Simulation summary

Within LDA, BaSrCoNiO5 [No. 47] (P = 2 GPa) is found to have a net spin moment of 0.40 μB per atom.
Within GGA-PBEsol, HfWTi2O8 [No. 35] is found to have a net spin moment of 0.13 μB per atom.
CdMnTe2 [No. 8] (under uniaxial strain of +3.6% in the [010] direction) was studied in r²SCAN0, where its net spin moment equals 0.00 μB per atom.
Within LDA, CuCo7 [No. 123] is found to have a net spin moment of 1.39 μB per atom.
L12 Fe3Pt was studied in BLYP, where its net spin moment equals 2.08 μB per atom. Experiment gives it a saturation moment per atom of 2.24 μB (Cu3Au type, 0 K, ordered state).
MnFePtNi [No. 47] ((100) in-plane biaxial strain of +2%) was studied in r²SCAN (remark: not the ground state), where its net spin moment equals 1.88 μB per atom.
ordered MnP0.5As0.5 [No. 187] was studied in r²SCAN, where its net spin moment equals 1.40 μB per atom.
Within rev-vdW-DF2, TiAl3O6 [No. 146] ((0001) in-plane biaxial strain of +1.5%) is found to have a net spin moment of 0.10 μB per atom.
CoBi2GeO6 [No. 146] ((0001) in-plane biaxial strain of -2.25%) was studied in r²SCAN, where its net spin moment equals 0.30 μB per atom.
TiCuSb [No. 194] (fixed TiCuBi cell) was studied in GGA-PBEsol, where its net spin moment equals 0.26 μB per atom.
Within GGA-PBE, sodium manganese dioxide [No. 12] (fixed NaNiO2 cell) is found to have a net spin moment of 1.00 μB per atom.
MnFePd3Ni3 [No. 115] (under uniaxial strain of +1% in the [110] direction) was studied in LDA, where its net spin moment equals 1.17 μB per atom.
Fe7PtPd6 [No. 123] was studied in GGA-PBEsol, where its net spin moment equals 1.62 μB per atom.
Within r²SCAN, Fe5Co2MnNi2 [No. 123] (P = 6 GPa) is found to have a net spin moment of 2.21 μB per atom.
CoZnOS [No. 156] was studied in SCAN, where its net spin moment equals 0.75 μB per atom.
Within WC, Fe2PtNi [No. 47] ((010) in-plane biaxial strain of +1.6%) is found to have a net spin moment of 1.61 μB per atom.
Within GGA-PBE, NbCr3Ni2C [No. 227] is found to have a net spin moment of 0.00 μB per atom.
alpha-cobalt [No. 194] was studied in r²SCAN, where its net spin moment equals 1.73 μB per atom. When it is measured, the saturation moment per atom is 1.715 μB (single crystal, Magnetic balance from -183 degC up).
Within GGA-PBEsol, Co3Cu [No. 139] is found to have a net spin moment of 1.25 μB per atom.
Within PBE+U, Rb2FeGe2O6 [No. 20] is found to have a net spin moment of 0.36 μB per atom.
NiAs-type manganese antimonide (moments aligned ferromagnetically) was studied in MS2, where its net spin moment equals 1.69 μB per atom. When MnSb (P63/mmc) is measured, the saturation moment per atom is 1.76 μB (0 K).
Heusler MnPd2Ge [No. 225] ((001) in-plane biaxial strain of +3%) was studied in GGA-PBEsol, where its net spin moment equals 1.00 μB per atom. Experimentally, unstrained MnPd2Ge (L2_1, Fm-3m) has a saturation moment per atom of 0.8 μB (additional phase present).
Within GGA-PBE, PbVO2S [No. 123] (P = 9 GPa) is found to have a net spin moment of 0.19 μB per atom.
Within GGA-PBE, CrTi6C4Al [No. 187] ((0001) in-plane biaxial strain of +1%) is found to have a net spin moment of 0.18 μB per atom.